Simulation summary

Task: estimate the LAK result for Rb2NaMgF6 (space group Fm-3m, cubic) (remark: doubtful: the average over energy may be far from the value at the Fermi level itself, and can even change the other way).
Answer: density of states N(E) averaged over approximately EF ± 0.2 eV 1.553 states/eV per atom

Task: estimate the HSE06 result for V5Pt (space group Cmmm, orthorhombic).
Answer: bulk modulus 239 GPa

Q: What does SevenNet-l3i5 (machine-learned potential) give for ordered LaSn0.75Ge0.25 (space group Cm, monoclinic)?
A: The cell volume per atom is 31.1 Å³/atom.

Task: estimate the r2SCAN result for V2WRh (space group P4/mmm, tetragonal) (fixed Ti2WRh cell).
Answer: average distance from each atom to its closest neighbor 2.691 Å and mean V-site bond distance (CN = 8) 2.707 Å

As measured, unstrained GaSe (P63/mmc) has a band gap of 2.0 eV.
Q: What does PBE0 give for gallium selenide (space group P63/mmc, hexagonal) (fixed GaS cell)?
A: The calculated bandgap energy is 2.39 eV.

Task: estimate the HSE06 result for Ta5Rh (space group P4/mmm, tetragonal) (biaxial ε∥ = -2%, (001) plane).
Answer: lowest zone-center optical phonon frequency (negative if imaginary) 79.36 1/cm

Q: What does r2SCAN give for Cd4Hg2S3Te2Se (space group Cm, monoclinic)?
A: The density is 6.064 g/cm3, the average distance from each atom to its closest neighbor is 2.601 Å, the lattice parameter a is 22.55 Å, the lattice parameter b is 4.364 Å, the unit-cell edge length c is 7.132 Å and the lattice angle β of the conventional cell is 90.03 deg.

Task: estimate the HSE06 result for Ba2TiPbO6 (space group Amm2, orthorhombic).
Answer: calculated bandgap energy 1.68 eV

Task: estimate the PBEsol result for In2AsN (space group P4/mmm, tetragonal) (8 GPa).
Answer: cell volume per atom 16.7 Å³/atom

Q: What does HISS+SOC give for ordered AlP0.6Sb0.4 (space group R3m, rhombohedral) (biaxial ε∥ = -1.5%, (10-10) plane)?
A: The calculated bandgap energy is 0.63 eV.

Q: What does LDA give for MgCdPd3Si (space group R3m, rhombohedral) (-1.6% strain applied along the [1-100] axis)?
A: The calculated bandgap energy is 0.00 eV.

Q: What does r2SCAN give for Nowotny–Juza lithium zinc arsenide (+2% strain applied along the [110] axis)?
A: The cell volume per atom is 17.4 Å³/atom.

Q: What does PBEsol give for ordered Mg0.25Cd0.75S0.5Te0.5 (space group Fmm2, orthorhombic) (remark: without LO-TO splitting)?
A: The ω_max(Γ) is 317 1/cm.

Task: estimate the HSE06 result for TaCu (space group Cmcm, orthorhombic) (fixed TaIr cell).
Answer: calculated bandgap energy 0.00 eV

Q: What does r2SCAN give for Sc2Ru3Ni (space group R-3m, rhombohedral)?
A: The basal-plane ρe-ph at 300 K is 26.93 micro-ohm cm, the c-axis resistivity due to electron-phonon scattering at 300 K is 136.3 micro-ohm cm, the electron-phonon mass enhancement parameter λ is 0.482 and the electron mean free path at 300 K is 6.093 nm.

Task: estimate the LDA result for Al4N3P (space group P-43m, cubic) (4 GPa).
Answer: cell volume per atom 12.1 Å³/atom

Experiment gives Hf2CAl (P63/mmc) a density of 9.94 g/cm³ (theoretical density from lattice parameters).
Q: What does r2SCAN give for Hf2CAl (space group R3m, rhombohedral)?
A: The density is 9.927 g/cm3, the average distance from each atom to its closest neighbor is 2.443 Å, the lattice parameter a is 3.255 Å, the unit-cell edge length c is 21.66 Å and the mean Al-site bond distance (CN = 13) is 3.174 Å.

Task: estimate the PBEsol result for K2MgH3F (space group Immm, orthorhombic) (biaxial ε∥ = +1%, (001) plane).
Answer: cell volume per atom 15.6 Å³/atom

Task: estimate the HSE06 result for HfPdCu4 (space group F-43m, cubic).
Answer: density of states N(E) averaged over approximately EF ± 0.2 eV 0.364 states/eV per atom

Q: What does PBEsol give for TaNi (space group P4/mmm, tetragonal) (fixed TaPd cell)?
A: The directionally averaged resistivity–mean free path product is 7.022 10⁻¹⁶ Ω m², the ρλ figure of merit for basal-plane transport is 6.566 10⁻¹⁶ Ω m² and the bulk resistivity × MFP, c direction is 8.156 10⁻¹⁶ Ω m².

Task: estimate the r2SCAN result for Nb2Pd (space group Fmmm, orthorhombic) (biaxial ε∥ = +0.5%, (100) plane).
Answer: d_max from Nb to its first coordination shell 3.142 Å and (100) out-of-plane strain -0.725 %

Q: What does rSCAN give for TaMo3Au2 (space group Amm2, orthorhombic) (remark: doubtful: it includes the strain energy of another functional's geometry)?
A: The E_f is 0.09 eV/atom.

Q: What does PBEsol give for Li2Ba2ZrS5 (space group C2/m, monoclinic) (biaxial ε∥ = +1%, (001) plane)?
A: The E(ε) − E(0) is 1.428 meV per atom and the ⟨σ∥⟩ (tension positive) is 1.001 GPa.

Task: estimate the HSE06 result for TaCuNi (space group P63/mmc, hexagonal).
Answer: lowest zone-center optical phonon frequency (negative if imaginary) -63.31 1/cm